Computed values

r2SCAN predicts that ZnMg3SeTeS2 (space group Pmm2, no. 25) has a volume of 25.1 Å³/atom.
Measurements on TeO2 (P41212) find a volume of 14.66 Å³/atom (diffraction). BEEF-vdW predicts that TeO2 (tellurium dioxide) (space group C2/c, no. 15) (remark: doubtful: it relaxed to a cell whose proportions differ from the given one's by over 8%) has a volume of 17.6 Å³/atom.
When In0.5Al0.5N (alloy, wurtzite, P63mc) is measured, the optical gap is 2.56 eV (film, sputtered on sapphire, degenerate n-type 10^20-10^21 cm-3, Burstein-Moss shifted). GLLB-SC gives ordered In0.5Al0.5N (space group R-3m, no. 166) (ε_biax = +3.6% in the (0001) plane) a computed smallest direct gap of 2.767 eV.
PBEsol predicts that ordered Hf0.5Zr0.5V5 (space group C2/m, no. 12) (ε_biax = +0.8% in the (001) plane) has a density of states within about 0.4 eV of the Fermi level of 1.614 states/eV per atom, an energy relative to the unstrained cell of 0.554 meV/atom and a mean in-plane stress, positive in tension of 0.969 GPa.
PET-OMAD-S (machine-learned potential) predicts that SnGeSi4 (space group P3m1, no. 156) has a lowest optical phonon at the zone centre (negative if imaginary) of 34.67 cm⁻¹.
HSE06 gives B2Al4P5As (space group P3m1, no. 156) (ε_biax = +1.5% in the (0001) plane) a lattice constant a of 3.724 Å, a lattice constant c of 18.29 Å, a density of 2.716 g/cm³, a mean distance to the nearest neighbour of 2.209 Å, a shortest distance from P to its first shell of neighbours of 1.969 Å and a longest distance from P to its first shell of neighbours of 2.371 Å.
optPBE-vdW predicts that Mg4AlGa3As4O4 (space group P1, no. 1) has a volume of 17.4 Å³/atom.
LDA gives CuPt-ordered Ga0.5Al0.5As (at 1 GPa) a volume of 21.9 Å³/atom.
MACE-MPA-0+D3(BJ) (machine-learned potential) predicts that SrCa2O3 (space group P-3m1) (at 12 GPa) has a volume of 13.5 Å³/atom.
LDA predicts that Sc5C (space group R-3m) has a density of states within about 0.2 eV of the Fermi level of 1.360 states/eV per atom.
LDA predicts that LaInSiSn (space group Pmmm, no. 47) has a density of states within about 0.2 eV of the Fermi level of 0.502 states/eV per atom and a mean Fermi velocity of 6.907 10⁵ m/s.
PBEsol predicts that SnPb7Si4 (space group P1, no. 1) has a density of states within about 0.4 eV of the Fermi level of 0.391 states/eV per atom.
r2SCAN predicts that Ca2La4Mn2ON (space group I4/mmm, no. 139) has a lowest optical phonon at the zone centre (negative if imaginary) of -33.31 cm⁻¹.
rSCAN gives τ-manganese aluminum a net moment of 1.32 μB/atom.
LAK gives ordered Sn0.25Ge1.75C (space group P3m1, no. 156) a density of states within about 0.4 eV of the Fermi level of 0.128 states/eV per atom.
r2SCAN+D3(BJ) gives ordered LaGa0.5Al0.5 (space group R3m, no. 160) a density of states within about 0.2 eV of the Fermi level of 0.657 states/eV per atom, a mean Fermi velocity of 3.695 10⁵ m/s, a shear modulus (Hill average) of 16.50 GPa, a Young's modulus (Hill average) of 42.48 GPa, an elastic constant C11 of 63.32 GPa and an elastic constant C12 of 11.45 GPa.
MN12-SX predicts that Al2TaNbO8 (space group Immm, no. 71) has a computed band gap of 3.42 eV.
SCAN gives CaCu3B2 (space group P6/mmm, no. 191) a density of states within about 0.2 eV of the Fermi level of 0.494 states/eV per atom.
HSE06 gives SrFe2Sb2 (space group P-3m1, no. 164) (remark: doubtful: it relaxed to a cell whose proportions differ from the given one's by over 8%) an energy of formation of -0.34 eV/atom.
PBEsol gives CaCl2 (calcium chloride) (space group Pbcn, no. 60) a transverse speed of sound in a polycrystal of 2.143 km/s and an elastic Debye temperature of 238.9 K.
HSE06 gives Na3Ag2AuCl6 (space group C2/m) a lowest optical phonon at the zone centre (negative if imaginary) of 25.73 cm⁻¹.
r2SCAN predicts that Cd3Zn3S5Se (space group P3m1, no. 156) has a computed band gap of 1.69 eV.
r2SCAN gives Ti6PtGa (space group Pm-3) a density of states within about 0.2 eV of the Fermi level of 1.154 states/eV per atom.
LDA gives In2Ga2Sb3As (space group P3m1, no. 156) (ε_biax = +3% in the (0001) plane) a volume of 30.7 Å³/atom.
r2SCAN gives GaAl2N2P (space group P3m1, no. 156) (-1.5% strain applied along the [11-20] axis) a volume of 13.6 Å³/atom.
PBEsol gives AlNb2C2 (space group Immm) (on the lattice of ZrNb2C2) a density of states within about 0.2 eV of the Fermi level of 0.486 states/eV per atom.
r2SCAN+rVV10 predicts that AcCuSO6 (space group P312, no. 149) has a largest spin moment on one atom of 0.973 μB.
HSE06+D3 gives AlSe (space group R-3m) a computed smallest direct gap of 2.974 eV.
rSCAN gives NiRhAl2 (space group Fm-3m) a volume of 12.6 Å³/atom.
HISS+SOC predicts that Cd5ZnSeS3Te2 (space group Cm, no. 8) (ε_biax = -1% in the (010) plane) has a volume of 27.4 Å³/atom.
rVV10 predicts that MgSnO3 (magnesium metastannate) (space group P21/m, no. 11) (ε_biax = +1.5% in the (001) plane) has an energy relative to the unstrained cell of 2.497 meV/atom and a mean in-plane stress, positive in tension of 1.845 GPa.
WC predicts that NiAgTe (space group F-43m, no. 216) (at the lattice parameters of NiCuTe) has a net moment of 0.00 μB/atom.